{"formula": "Be₄CuO₄F", "sg": "P3̄m1, #164", "case": "temperature: 300, grain: 20", "xc": "r²SCAN+U", "maximum directional κ_L at 300 K from the r2SCAN+U phonon Boltzmann transport equation [W m⁻¹ K⁻¹]": 138.65, "r2SCAN+U BTE mean phonon thermal conductivity at 300 K neglecting phonon-isotope scattering [W m⁻¹ K⁻¹]": 109.90, "4-phonon to total scattering rate ratio τ_4ph⁻¹/τ_tot⁻¹ for heat-carrying modes (phonon BTE, r2SCAN+U, 300 K) [%]": 6.6, "phonon mean free path at 50% cumulative lattice thermal conductivity at 300 K (BTE, r2SCAN+U) [nm]": 58.2, "r2SCAN+U phonon thermal conductivity in the a direction at 300 K from Boltzmann transport theory [W m⁻¹ K⁻¹]": 138.65, "b-axis lattice thermal conductivity κ_l at T = 300 K from Boltzmann transport theory at the r²SCAN+U level [W m⁻¹ K⁻¹]": 138.65}
{"formula": "VMg₄O₅", "sg": "I4/m, #87", "case": "temperature: 300, grain: 20", "xc": "r²SCAN+U", "remark": "without scattering by spins", "maximum directional κ_L at 300 K from the r2SCAN+U phonon Boltzmann transport equation [W m⁻¹ K⁻¹]": 33.97, "r2SCAN+U BTE mean phonon thermal conductivity at 300 K neglecting phonon-isotope scattering [W m⁻¹ K⁻¹]": 35.03, "r2SCAN+U phonon thermal conductivity in the a direction at 300 K from Boltzmann transport theory [W m⁻¹ K⁻¹]": 32.99, "b-axis lattice thermal conductivity κ_l at T = 300 K from Boltzmann transport theory at the r²SCAN+U level [W m⁻¹ K⁻¹]": 32.99, "κ_ph ∥ c (300 K, BTE, r2SCAN with Hubbard U) [W m⁻¹ K⁻¹]": 33.97}
{"formula": "VPt₂O₆", "sg": "I4/m, #87", "case": "temperature: 300, grain: 50", "xc": "r²SCAN+U", "remark": "without scattering by spins", "maximum directional κ_L at 300 K from the r2SCAN+U phonon Boltzmann transport equation [W m⁻¹ K⁻¹]": 55.88, "r2SCAN+U BTE mean phonon thermal conductivity at 300 K neglecting phonon-isotope scattering [W m⁻¹ K⁻¹]": 33.84, "r2SCAN+U phonon thermal conductivity in the a direction at 300 K from Boltzmann transport theory [W m⁻¹ K⁻¹]": 22.51, "b-axis lattice thermal conductivity κ_l at T = 300 K from Boltzmann transport theory at the r²SCAN+U level [W m⁻¹ K⁻¹]": 22.51, "κ_ph ∥ c (300 K, BTE, r2SCAN with Hubbard U) [W m⁻¹ K⁻¹]": 55.88}
{"formula": "NiMgO₂", "sg": "R3̄m, #166", "case": "temperature: 300", "xc": "r²SCAN+U", "remark": "without scattering by spins", "maximum directional κ_L at 300 K from the r2SCAN+U phonon Boltzmann transport equation [W m⁻¹ K⁻¹]": 27.34, "r2SCAN+U BTE mean phonon thermal conductivity at 300 K neglecting phonon-isotope scattering [W m⁻¹ K⁻¹]": 27.35, "r2SCAN+U phonon thermal conductivity in the a direction at 300 K from Boltzmann transport theory [W m⁻¹ K⁻¹]": 27.34, "b-axis lattice thermal conductivity κ_l at T = 300 K from Boltzmann transport theory at the r²SCAN+U level [W m⁻¹ K⁻¹]": 27.34, "κ_ph ∥ c (300 K, BTE, r2SCAN with Hubbard U) [W m⁻¹ K⁻¹]": 22.66}
{"formula": "NiPtRh2O6", "sg": "R3", "case": "temperature: 300", "xc": "r²SCAN+U", "remark": "without scattering by spins", "maximum directional κ_L at 300 K from the r2SCAN+U phonon Boltzmann transport equation [W m⁻¹ K⁻¹]": 37.56, "r2SCAN+U BTE mean phonon thermal conductivity at 300 K neglecting phonon-isotope scattering [W m⁻¹ K⁻¹]": 37.53, "r2SCAN+U phonon thermal conductivity in the a direction at 300 K from Boltzmann transport theory [W m⁻¹ K⁻¹]": 37.56, "b-axis lattice thermal conductivity κ_l at T = 300 K from Boltzmann transport theory at the r²SCAN+U level [W m⁻¹ K⁻¹]": 37.56, "κ_ph ∥ c (300 K, BTE, r2SCAN with Hubbard U) [W m⁻¹ K⁻¹]": 36.12}
{"formula": "O3-NaCoO2", "sg": "R-3m", "case": "temperature: 300, grain: 20", "xc": "r²SCAN+U", "maximum directional κ_L at 300 K from the r2SCAN+U phonon Boltzmann transport equation [W m⁻¹ K⁻¹]": 53.03, "r2SCAN+U BTE mean phonon thermal conductivity at 300 K neglecting phonon-isotope scattering [W m⁻¹ K⁻¹]": 40.75, "4-phonon to total scattering rate ratio τ_4ph⁻¹/τ_tot⁻¹ for heat-carrying modes (phonon BTE, r2SCAN+U, 300 K) [%]": 9.0, "phonon mean free path at 50% cumulative lattice thermal conductivity at 300 K (BTE, r2SCAN+U) [nm]": 50.8, "r2SCAN+U phonon thermal conductivity in the a direction at 300 K from Boltzmann transport theory [W m⁻¹ K⁻¹]": 53.03, "b-axis lattice thermal conductivity κ_l at T = 300 K from Boltzmann transport theory at the r²SCAN+U level [W m⁻¹ K⁻¹]": 53.03, "observed": "thermal conductivity = 37 W/(m K) (in the basal plane, 300 K)"}
{"formula": "molybdenum sesquioxide (Mo₂O₃)", "sg": "R3̄c, #167", "case": "temperature: 300", "xc": "r²SCAN+U", "remark": "without scattering by spins", "maximum directional κ_L at 300 K from the r2SCAN+U phonon Boltzmann transport equation [W m⁻¹ K⁻¹]": 41.00, "r2SCAN+U BTE mean phonon thermal conductivity at 300 K neglecting phonon-isotope scattering [W m⁻¹ K⁻¹]": 31.34, "r2SCAN+U phonon thermal conductivity in the a direction at 300 K from Boltzmann transport theory [W m⁻¹ K⁻¹]": 24.39, "b-axis lattice thermal conductivity κ_l at T = 300 K from Boltzmann transport theory at the r²SCAN+U level [W m⁻¹ K⁻¹]": 24.39, "κ_ph ∥ c (300 K, BTE, r2SCAN with Hubbard U) [W m⁻¹ K⁻¹]": 41.00}
{"formula": "MoNaO₂", "sg": "P6₃/mmc, #194", "case": "temperature: 300", "xc": "r²SCAN+U", "remark": "without scattering by spins", "maximum directional κ_L at 300 K from the r2SCAN+U phonon Boltzmann transport equation [W m⁻¹ K⁻¹]": 20.28, "r2SCAN+U BTE mean phonon thermal conductivity at 300 K neglecting phonon-isotope scattering [W m⁻¹ K⁻¹]": 15.74, "r2SCAN+U phonon thermal conductivity in the a direction at 300 K from Boltzmann transport theory [W m⁻¹ K⁻¹]": 20.28, "b-axis lattice thermal conductivity κ_l at T = 300 K from Boltzmann transport theory at the r²SCAN+U level [W m⁻¹ K⁻¹]": 20.28, "κ_ph ∥ c (300 K, BTE, r2SCAN with Hubbard U) [W m⁻¹ K⁻¹]": 3.78}
{"formula": "AuFeO₂", "sg": "R3̄m, #166", "case": "temperature: 300, grain: 50", "xc": "r²SCAN+U", "remark": "without scattering by spins", "maximum directional κ_L at 300 K from the r2SCAN+U phonon Boltzmann transport equation [W m⁻¹ K⁻¹]": 31.62, "r2SCAN+U BTE mean phonon thermal conductivity at 300 K neglecting phonon-isotope scattering [W m⁻¹ K⁻¹]": 21.75, "r2SCAN+U phonon thermal conductivity in the a direction at 300 K from Boltzmann transport theory [W m⁻¹ K⁻¹]": 16.75, "b-axis lattice thermal conductivity κ_l at T = 300 K from Boltzmann transport theory at the r²SCAN+U level [W m⁻¹ K⁻¹]": 16.75, "κ_ph ∥ c (300 K, BTE, r2SCAN with Hubbard U) [W m⁻¹ K⁻¹]": 31.62}
{"formula": "In₄MnZnO₈", "sg": "F4̄3m, #216", "case": "temperature: 300, grain: 50", "xc": "r²SCAN+U", "remark": "without scattering by spins", "maximum directional κ_L at 300 K from the r2SCAN+U phonon Boltzmann transport equation [W m⁻¹ K⁻¹]": 15.23, "r2SCAN+U BTE mean phonon thermal conductivity at 300 K neglecting phonon-isotope scattering [W m⁻¹ K⁻¹]": 15.32, "r2SCAN+U phonon thermal conductivity in the a direction at 300 K from Boltzmann transport theory [W m⁻¹ K⁻¹]": 15.23, "b-axis lattice thermal conductivity κ_l at T = 300 K from Boltzmann transport theory at the r²SCAN+U level [W m⁻¹ K⁻¹]": 15.23, "κ_ph ∥ c (300 K, BTE, r2SCAN with Hubbard U) [W m⁻¹ K⁻¹]": 15.23}
{"formula": "VMnAgO₅", "sg": "Pbam, #55", "case": "temperature: 300", "xc": "r²SCAN+U", "remark": "without scattering by spins", "maximum directional κ_L at 300 K from the r2SCAN+U phonon Boltzmann transport equation [W m⁻¹ K⁻¹]": 4.27, "r2SCAN+U BTE mean phonon thermal conductivity at 300 K neglecting phonon-isotope scattering [W m⁻¹ K⁻¹]": 3.35, "r2SCAN+U phonon thermal conductivity in the a direction at 300 K from Boltzmann transport theory [W m⁻¹ K⁻¹]": 2.66, "b-axis lattice thermal conductivity κ_l at T = 300 K from Boltzmann transport theory at the r²SCAN+U level [W m⁻¹ K⁻¹]": 4.27, "κ_ph ∥ c (300 K, BTE, r2SCAN with Hubbard U) [W m⁻¹ K⁻¹]": 3.04}
{"formula": "Ni₃O₄", "sg": "Cmmm, #65", "case": "temperature: 300", "xc": "r²SCAN+U", "remark": "without scattering by spins", "maximum directional κ_L at 300 K from the r2SCAN+U phonon Boltzmann transport equation [W m⁻¹ K⁻¹]": 35.69, "r2SCAN+U BTE mean phonon thermal conductivity at 300 K neglecting phonon-isotope scattering [W m⁻¹ K⁻¹]": 24.65, "r2SCAN+U phonon thermal conductivity in the a direction at 300 K from Boltzmann transport theory [W m⁻¹ K⁻¹]": 18.01, "b-axis lattice thermal conductivity κ_l at T = 300 K from Boltzmann transport theory at the r²SCAN+U level [W m⁻¹ K⁻¹]": 17.46, "κ_ph ∥ c (300 K, BTE, r2SCAN with Hubbard U) [W m⁻¹ K⁻¹]": 35.69}
{"formula": "nickel dinitrate (Ni(NO₃)₂)", "sg": "Pa3̄, #205", "case": "temperature: 300", "xc": "r²SCAN+U", "remark": "without scattering by spins", "maximum directional κ_L at 300 K from the r2SCAN+U phonon Boltzmann transport equation [W m⁻¹ K⁻¹]": 2.03, "r2SCAN+U BTE mean phonon thermal conductivity at 300 K neglecting phonon-isotope scattering [W m⁻¹ K⁻¹]": 2.04, "r2SCAN+U phonon thermal conductivity in the a direction at 300 K from Boltzmann transport theory [W m⁻¹ K⁻¹]": 2.03, "b-axis lattice thermal conductivity κ_l at T = 300 K from Boltzmann transport theory at the r²SCAN+U level [W m⁻¹ K⁻¹]": 2.03, "κ_ph ∥ c (300 K, BTE, r2SCAN with Hubbard U) [W m⁻¹ K⁻¹]": 2.03}
{"formula": "TaV3O4(PO4)4", "sg": "P4", "case": "temperature: 300", "xc": "r²SCAN+U", "maximum directional κ_L at 300 K from the r2SCAN+U phonon Boltzmann transport equation [W m⁻¹ K⁻¹]": 7.63, "r2SCAN+U BTE mean phonon thermal conductivity at 300 K neglecting phonon-isotope scattering [W m⁻¹ K⁻¹]": 6.21, "4-phonon to total scattering rate ratio τ_4ph⁻¹/τ_tot⁻¹ for heat-carrying modes (phonon BTE, r2SCAN+U, 300 K) [%]": 6.9, "phonon mean free path at 50% cumulative lattice thermal conductivity at 300 K (BTE, r2SCAN+U) [nm]": 50.4, "r2SCAN+U phonon thermal conductivity in the a direction at 300 K from Boltzmann transport theory [W m⁻¹ K⁻¹]": 7.63, "b-axis lattice thermal conductivity κ_l at T = 300 K from Boltzmann transport theory at the r²SCAN+U level [W m⁻¹ K⁻¹]": 7.63}
{"formula": "Ni₅Ba₆O₁₅", "sg": "R32, #155", "case": "temperature: 300", "xc": "r²SCAN+U", "remark": "without scattering by spins", "maximum directional κ_L at 300 K from the r2SCAN+U phonon Boltzmann transport equation [W m⁻¹ K⁻¹]": 2.55, "r2SCAN+U BTE mean phonon thermal conductivity at 300 K neglecting phonon-isotope scattering [W m⁻¹ K⁻¹]": 2.13, "r2SCAN+U phonon thermal conductivity in the a direction at 300 K from Boltzmann transport theory [W m⁻¹ K⁻¹]": 1.90, "b-axis lattice thermal conductivity κ_l at T = 300 K from Boltzmann transport theory at the r²SCAN+U level [W m⁻¹ K⁻¹]": 1.90, "κ_ph ∥ c (300 K, BTE, r2SCAN with Hubbard U) [W m⁻¹ K⁻¹]": 2.55}
{"formula": "KMnFeO4", "sg": "P21/m", "case": "temperature: 300", "xc": "r²SCAN+U", "remark": "without scattering by spins", "maximum directional κ_L at 300 K from the r2SCAN+U phonon Boltzmann transport equation [W m⁻¹ K⁻¹]": 11.86, "r2SCAN+U BTE mean phonon thermal conductivity at 300 K neglecting phonon-isotope scattering [W m⁻¹ K⁻¹]": 8.18, "r2SCAN+U phonon thermal conductivity in the a direction at 300 K from Boltzmann transport theory [W m⁻¹ K⁻¹]": 9.45, "b-axis lattice thermal conductivity κ_l at T = 300 K from Boltzmann transport theory at the r²SCAN+U level [W m⁻¹ K⁻¹]": 11.86, "κ_ph ∥ c (300 K, BTE, r2SCAN with Hubbard U) [W m⁻¹ K⁻¹]": 3.49}